Calculated properties

NpCaF<sub>6</sub> (space group P-6m2) was studied in r²SCAN, where its formation energy from the elements equals -4.0 eV/atom.
Within r²SCAN, PdRb<sub>2</sub>ClF<sub>3</sub> (space group P1) is found to have a formation energy from the elements of -2.2 eV/atom.
IrBi2 (space group Pnnm) was studied in r²SCAN, where its formation energy from the elements equals 0.0 eV/atom.
HgPt<sub>4</sub>Tm (space group F-43m) was studied in GGA-PBEsol, where its formation energy from the elements equals -0.7 eV/atom.
Co<sub>2</sub>SiO<sub>4</sub> (space group Fd-3m) was studied in r²SCAN+U, where its formation energy from the elements equals -2.0 eV/atom. As measured, Co2SiO4 (olivine, Pnma) has a formation enthalpy of -1406.7 kJ/mol (298.15 K).
Cs2CdTe2 (space group Ibam) was studied in r²SCAN, where its formation energy from the elements equals -1.1 eV/atom.
Within r²SCAN, Ag<sub>2</sub>TeI<sub>6</sub> (space group C2) is found to have a formation energy from the elements of -0.2 eV/atom.
Cu<sub>3</sub>Te<sub>2</sub>O<sub>6</sub>Br<sub>2</sub> (space group C2/m) was studied in r²SCAN+rVV10, where its formation energy from the elements equals -0.9 eV/atom.
CdY<sub>2</sub>Te<sub>4</sub> (space group Imma) was studied in r²SCAN+rVV10, where its formation energy from the elements equals -1.3 eV/atom.
Within r²SCAN+U, AuNiF<sub>6</sub> (space group R-3) is found to have a formation energy from the elements of -1.5 eV/atom.
Ni<sub>4</sub>GdCe (space group F-43m) was studied in r²SCAN, where its formation energy from the elements equals -0.3 eV/atom.
ThK<sub>2</sub>P<sub>2</sub> (space group P-3m1) was studied in r²SCAN+rVV10, where its formation energy from the elements equals -0.9 eV/atom.
Within r²SCAN+U, smithsonite (ZnCO<sub>3</sub>) is found to have a formation energy from the elements of -1.7 eV/atom. Experiment gives it a formation enthalpy of -812.78 kJ/mol (298.15 K).
RuUKO<sub>6</sub> (space group F-43m) was studied in r²SCAN+U, where its formation energy from the elements equals -2.2 eV/atom.
Within GGA-PBE, ZnCuLaP<sub>2</sub> (space group P2<sub>1</sub>/m) is found to have a formation energy from the elements of -0.8 eV/atom.
Within HSE, β-Na<sub>2</sub>S<sub>2</sub> is found to have a formation energy from the elements of -0.9 eV/atom. As measured, it has a formation enthalpy of -398 kJ/mol (powder, 298.15 K, experimental value quoted from the National Bureau of Standards tables).
CuSr<sub>2</sub>F<sub>6</sub> (space group I4/mmm) was studied in r²SCAN, where its formation energy from the elements equals -3.4 eV/atom.
NdO2 (space group Pa-3) was studied in GGA-PBE, where its formation energy from the elements equals -2.4 eV/atom.
Li2CdZnSb2 (space group I-42d) was studied in r²SCAN+rVV10, where its formation energy from the elements equals -0.4 eV/atom.
Al<sub>3</sub>Ni<sub>2</sub>Fe (space group P-3m1) was studied in r²SCAN, where its formation energy from the elements equals -0.5 eV/atom.
IrSrP (space group P2<sub>1</sub>3) was studied in r²SCAN, where its formation energy from the elements equals -1.1 eV/atom.
NiC<sub>4</sub>N<sub>3</sub> (space group Fmmm) was studied in r²SCAN+rVV10, where its formation energy from the elements equals 0.5 eV/atom.
Within r²SCAN, Cs3ZnH5 (space group I4/mcm, no. 140) is found to have a formation energy from the elements of -0.3 eV/atom.
Sc<sub>7</sub>As<sub>3</sub> (space group P6<sub>3</sub>mc) was studied in r²SCAN, where its formation energy from the elements equals -1.0 eV/atom.